Calculated properties

Crystal, Symmetry, System, Theory, Remark, Result, experiment
rhombohedral La2Ir3Ga, R-3m, -, r²SCAN, -, density ρ 13.36 g/cc; ΔE vs. competing phases 14 meV atom⁻¹; E_coh per atom 6.15 eV/atom; density of states at the Fermi level 0.39 per eV per atom, -
LAU-type GaPO4 at 270 K and 1 bar, -, -, PBE-D3(BJ), -, energy relative to quartz 11.9 kJ/mol per T, -
tetragonal BaIn2SiSe6, I422, -, r²SCAN+rVV10, -, cell volume per atom 30.7 Å³/atom, -
"CuAlS2, doped with 10^17 cm⁻³ Zn, grown at 950 °C with anion share 1 and copper share 1", -, -, HSE (33% exact exchange) defect energies with mass action, -, log₁₀ of the solute saturation concentration in cm⁻³ 20.30; μ − μ_sat -0.825 eV, -
tetragonal Na2PbF6 (sodium hexafluoroplumbate), P4_2/mnm, -, r²SCAN+rVV10, -, formation enthalpy -2.61 eV/atom, -
"0.7 µm of GaAs, doped to 1e15 cm⁻³", -, -, VASP (mBJ), an upper limit, log10 tunneling leakage at breakdown -20 A/cm², -
tetragonal Sr2Pt2BBr2, I4/mmm, -, r²SCAN, -, magnetization M 0.00 μB/atom, -
rhombohedral Lu3Mg2Sb3O14, R-3m, -, r²SCAN, -, calculated min. direct gap 3.80 eV, -
"NbC/HfO2 (2.15 nm)/SiO2 (0.4 nm) gate stack with 1 Al in the cap plane, 3 vacancies in the oxygen plane, 4 vacancies in the contact plane and 2 N in the second plane", -, -, our DFT code (PBE), -, Vth 0.487 V; base-10 logarithm of the gate leakage current density -4.67 A/cm²; channel sheet carrier density 3.83 10¹²/cm²; effective metal work function 4.68 eV; work of separation 8.17 J/m², -
BaTa2O6, P-31m, -, r²SCAN, -, r2SCAN high-frequency relative permittivity 3.70, -
orthorhombic KPdPb(101) surface, Pnma, -, r²SCAN, -, γ_surf 0.26 J/m², -
tetragonal SmCu2Si2, I4/mmm, -, PBEsol, -, density ρ 7.08 g/cc; density of states at the Fermi level 0.25 per eV per atom, -
Cd PKA in AlAs (ε = −1%), -, -, VASP (LDA), -, min. incident e⁻ energy for displacement 327 keV; E_f(FP) 3.90 eV; Ea (return) 0.416 eV; pair relaxation volume -9.39 Å3, -
Rh3TlB2, R-3m, (0001) surface, r²SCAN+rVV10, -, γ_surf 0.80 J/m², -
hexagonal YPt2Sn, P6_3/mmc, -, PBEsol, -, cell volume per atom 19.7 Å³/atom, -
orthorhombic AcInSi(103) surface, Imma, -, r²SCAN, -, WF 3.81 eV, -
HgAs2O3, P6/mmm, -, r²SCAN+rVV10, -, density ρ 5.11 g/cc; ΔE vs. competing phases 171 meV atom⁻¹; E_coh per atom 3.48 eV/atom, -
monoclinic Tl2CdO2Cl4, C2/m, -, DD-r²SCANH with spin-orbit coupling, -, calculated energy gap 3.48 eV, -
F on a 3-fold site next to a pair of Sc atoms in a 3 nm HfO2 film over a 1 nm SiO2 interfacial layer with a +0.2 V dipole layer, -, -, PBEsol, -, equivalent oxide thickness teq 1.68 nm, -
cubic La2Pt6H, Fm-3m, spin polarization neglected, r²SCAN, -, density ρ 15.81 g/cc; E_coh per atom 5.69 eV/atom; density of states at the Fermi level 0.156 per eV per atom, -
orthorhombic HAsO2 (metaarsenous acid), Cmm2, -, r²SCAN, -, r2SCAN high-frequency relative permittivity 3.23, -
rhombohedral BaSnAs2O6, R-3m, -, PBEsol, -, magnetization M 0.00 μB/atom, -
cubic Rb2PoI6, Fm-3m, -, HSE06, -, calculated energy gap 2.12 eV, -
BiAlTeO6, P312, (0001) surface, r²SCAN+rVV10, -, E_vac − E_VBM (slab's XC functional) 5.25 eV; electron affinity (EA) from the exchange-correlation functional used for the slab 2.15 eV, -
brannerite-type ZnV2O6, C2/m, -, r²SCAN, -, density ρ 4.36 g/cc; ΔE vs. competing phases 4 meV atom⁻¹; E_coh per atom 5.43 eV/atom, ZnV2O6 (C2): density = 4350 kg/m³
tetragonal NaHf4Os3Au2(001) surface, P4/mmm, -, r²SCAN, -, γ_surf 0.64 J/m², -
cubic PtHg4, Im-3m, -, PBE, -, density ρ 12.85 g/cc; ΔE vs. competing phases -80 meV atom⁻¹; E_coh per atom 1.37 eV/atom; density of states at the Fermi level 0.21 per eV per atom, -
orthorhombic K2PtS2, Immm, -, r²SCAN, -, cell volume per atom 24.2 Å³/atom, volume = 23.82 Å³/atom (diffraction)
orthorhombic NbReSe4, Pmn2_1, -, optB86b-vdW, -, magnetization M 0.00 μB/atom, -
tetragonal Rb5Tl2Pb2F11, I4/mmm, -, r²SCAN, -, cell volume per atom 20.0 Å³/atom, -
CsAu2Sn2, C2/m, "(100) surface, another cut", r²SCAN, -, γ_surf 0.36 J/m², -
"Cu: the Cu(111) surface with 1 Cu, 2 O and 1 S added, structure f76d63", -, -, r²SCAN, -, energy change from the start -1.19 eV, -